Simulation summary

zinc-blende gallium mononitride [F-43m] was studied in PBE0, where its calculated E_gap equals 3.52 eV. Experiment gives GaN (F-43m) a band gap of 3.3 eV (zincblende, low temperature).
trigonal indium gallium nitride (InGaN2) [P3m1] was studied in r2SCANh, where its calculated E_gap equals 1.48 eV. In experiments on In0.5Ga0.5N (alloy, wurtzite, P63mc), the band gap is 1.75 eV (film, 295 K, optical absorption).
Within DFT (PBE), W2HfTiO8 [Cmm2] is found to have a calculated E_gap of 0.00 eV.
a (100)-oriented orthorhombic Na3LiAgCl3Br2 surface [Imm2] (film 6.0 angstroms in thickness) was studied in hybrid DFT (HSE06), where its calculated E_gap equals 2.95 eV.
CrFe4B2Si [I4/mcm] was studied in DFT (PBEsol), where its calculated E_gap equals 0.00 eV.
Within DFT (PBE), orthorhombic lithium manganese arsenate [Pnma] (remark: not the ground state; doubtful) is found to have a calculated E_gap of 0.71 eV.
rock-salt NaBr [Fm-3m] was studied in DFT (PBEsol), where its calculated E_gap equals 4.05 eV. As measured, NaBr (Fm-3m) has a band gap of 7.5 eV (NaCl structure).
Within optB88-vdW, a sheet of YZrCl2 [R3m] (1 layer) is found to have a calculated E_gap of 0.00 eV.
Within rSCAN, a 2D form of trigonal HfSTe [P3m1] (number of layers: 3) is found to have a calculated E_gap of 0.00 eV.
a (010)-oriented orthorhombic Nb2AsP surface [Imm2] (film 8.5 angstroms in thickness) was studied in RPBE, where its calculated E_gap equals 0.00 eV.
a (111)-oriented gold surface (film 7.0 angstroms in thickness) was studied in rSCAN, where its calculated E_gap equals 0.00 eV. As measured, bulk Au (Fm-3m) has a band gap of 0 eV (a metal, no gap).
Within HSEsol, tetragonal lead hafnium titanium oxide (Pb2HfTiO6) [P4mm] is found to have a calculated E_gap of 2.86 eV.
A sheet of BN [Fmm2] (5 layers) was studied in HSE06@PBE, where its calculated E_gap equals 4.87 eV. Experimentally, BN (hexagonal, P63/mmc) has a band gap of 5.9 eV (monolayer, 298 K, approximate value).
monoclinic In6Te3Se2S [Cm] was studied in DFT (LDA), where its calculated E_gap equals 0.00 eV.
Within vdW-DF-cx, a 2D form of monoclinic molybdenum rhenium sulfide (MoReS4) [Cm] (number of layers: 1) is found to have a calculated E_gap of 0.00 eV.
Within DFT (PBEsol), a (001) film of W (about 8 Å thick, with Mo for the outermost W) is found to have a calculated E_gap of 0.00 eV.
a (110)-oriented orthorhombic lanthanum diantimonide surface [Cmce] (film 9.0 angstroms in thickness) was studied in DFT (PBEsol), where its calculated E_gap equals 0.00 eV. Experiment gives bulk LaSb2 (Cmce) a band gap of 0 eV (a metal, no gap).
Within vdW-DF2, Janus SnSSe is found to have a calculated E_gap of 0.69 eV. Measurements on SnSSe (alloy, P-3m1) find a band gap of 1.59 eV (nanostructure, diffuse reflectance).
The (100) surface of Li3PSe4 [I-42m] (14.9 Å film) was studied in hybrid DFT (HSE06), where its calculated E_gap equals 2.21 eV.
A 2D form of trigonal In2SeS [P-3m1] (number of layers: 3) was studied in PBE+D3(BJ), where its calculated E_gap equals 1.03 eV.
Within PBE0@PBE, the (11-20) surface of CuPt-ordered Ga2PAs [R3m] (6.0 Å film) is found to have a calculated E_gap of 1.67 eV. In experiments on bulk Ga2PAs (alloy, F-43m), the band gap is 2.0 eV (300 K).
Within DFT (PBEsol), orthorhombic BC2N [P2221] is found to have a calculated E_gap of 1.99 eV. When BC2N (phase not stated) is measured, the band gap is 2.0 eV.
a (010)-oriented orthorhombic GeSc2SeTe3 surface [Imm2] (film 8.8 angstroms in thickness) was studied in DFT (PBE), where its calculated E_gap equals 0.55 eV.
Ga2Al2As3P [Pm] was studied in PBE0@PBE, where its calculated E_gap equals 2.43 eV.
Within DFT (LDA), a (11-20)-oriented trigonal GeSi5 surface [P3m1] (H-terminated 5.8 Å slab) is found to have a calculated E_gap of 1.47 eV.
Within LDA (VWN), B2 CoFe [Pm-3m] is found to have a calculated E_gap of 0.00 eV. Experiment gives CoFe (phase not stated) a band gap of 0 eV (metallic, no gap).
Within PBE+D3, a (010)-oriented monoclinic BaSeS surface [Cc] (film 9.9 angstroms in thickness) is found to have a calculated E_gap of 1.14 eV.
Within hybrid DFT (HSE06), a slab cut parallel to the (010) plane of dicadmium stannate (around 10 angstroms thick, outermost cadmium swapped out for zinc) is found to have a calculated E_gap of 2.54 eV.
a (10-10)-oriented wurtzite magnesium selenide surface [P63mc] (film 11.0 angstroms in thickness) was studied in HSE06@PBE, where its calculated E_gap equals 3.59 eV. As measured, bulk MgSe (zincblende, F-43m) has a band gap of 4.0 eV.
Within revTPSS, a sheet of Sn4Se3S5 is found to have a calculated E_gap of 1.08 eV.
Within DFT (PBE), a (010)-oriented monoclinic MgCd4STe4 surface [Cm] (film 6.9 angstroms in thickness) is found to have a calculated E_gap of 1.67 eV.
The (11-20) face of trigonal magnesium zinc oxide (MgZnO2) [P3m1] (film 6.5 angstroms in thickness) was studied in HSE06@PBE, where its calculated E_gap equals 4.00 eV. Measurements on Mg0.5Zn0.5O (alloy) find a band gap of 4.5 eV (film, metastable solid solution).